Calculated properties

Q: What does DFT-HSE06 give for Mo₂VCa₂RbCs₂O₁₂ (C2/c, monoclinic) (temperature: 300)?
A: The lattice thermal conductivity along the c axis at 300 K (BTE, HSE06) is 0.72 W/(m·K).

Task: estimate the DFT-HSE06 result for chalcopyrite zinc tin nitride (temperature: 300).
Answer: lattice thermal conductivity along the c axis at 300 K (BTE, HSE06) 51.93 W/(m·K)

Task: estimate the DFT-HSE06 result for tribarium tungstate (P2₁/c, monoclinic) (temperature: 300).
Answer: lattice thermal conductivity along the c axis at 300 K (BTE, HSE06) 0.68 W/(m·K)

Q: What does DFT-HSE06 give for half-Heusler NiYSb (temperature: 300)?
A: The lattice thermal conductivity along the c axis at 300 K (BTE, HSE06) is 10.01 W/(m·K).
Experimentally, NiYSb (F-43m) has a thermal conductivity of 2.3 W/(m K) (300 K, lattice part).

Q: What does DFT-HSE06 give for rutile SnO2 (P42/mnm) (temperature: 300)?
A: The lattice thermal conductivity along the c axis at 300 K (BTE, HSE06) is 61.29 W/(m·K).
Measurements on it find a thermal conductivity of 51.4 W/(m K) (tetragonal, single crystal, along c, 298 K, laser flash).

Q: What does DFT-HSE06 give for Y₃LaSrGe₃O₁₃ (P6₃, hexagonal) (temperature: 300)?
A: The lattice thermal conductivity along the c axis at 300 K (BTE, HSE06) is 1.50 W/(m·K).

Q: What does DFT-HSE06 give for Cd₂SeS (P4̄m2, tetragonal) (temperature: 300)?
A: The lattice thermal conductivity along the c axis at 300 K (BTE, HSE06) is 11.56 W/(m·K).

Task: estimate the DFT-HSE06 result for SnGa₃NaP₄ (P3m1, trigonal) (temperature: 300).
Answer: lattice thermal conductivity along the c axis at 300 K (BTE, HSE06) 1.36 W/(m·K)

Task: estimate the DFT-HSE06 result for In₄BaSe₇ (Pmn2₁, orthorhombic) (temperature: 300).
Answer: lattice thermal conductivity along the c axis at 300 K (BTE, HSE06) 0.54 W/(m·K)

Q: What does DFT-HSE06 give for zinc blende ZnO (temperature: 300)?
A: The lattice thermal conductivity along the c axis at 300 K (BTE, HSE06) is 59.62 W/(m·K).
Experimentally, ZnO (P63mc) has a thermal conductivity of 54 W/(m K) (single crystal, along c, 300 K).

Q: What does DFT-HSE06 give for BeTe (F-43m) (temperature: 300)?
A: The lattice thermal conductivity along the c axis at 300 K (BTE, HSE06) is 87.17 W/(m·K).

Task: estimate the DFT-HSE06 result for GaSi2P (R3m) (temperature: 300).
Answer: lattice thermal conductivity along the c axis at 300 K (BTE, HSE06) 58.21 W/(m·K)

Q: What does DFT-HSE06 give for Be₁₃Pt₃LuLi (P3m1, trigonal) (temperature: 300)?
A: The lattice thermal conductivity along the c axis at 300 K (BTE, HSE06) is 3.91 W/(m·K).

Task: estimate the DFT-HSE06 result for Ta₇Cu₆LuO₂₂ (C2, monoclinic) (temperature: 300).
Answer: lattice thermal conductivity along the c axis at 300 K (BTE, HSE06) 1.28 W/(m·K)

Task: estimate the DFT-HSE06 result for BeB2S4 (I-4) (temperature: 300, grain: 20).
Answer: lattice thermal conductivity along the c axis at 300 K (BTE, HSE06) 77.12 W/(m·K)

Task: estimate the DFT-HSE06 result for Li2CuTaTe4 (P-42m) (temperature: 300).
Answer: lattice thermal conductivity along the c axis at 300 K (BTE, HSE06) 4.77 W/(m·K)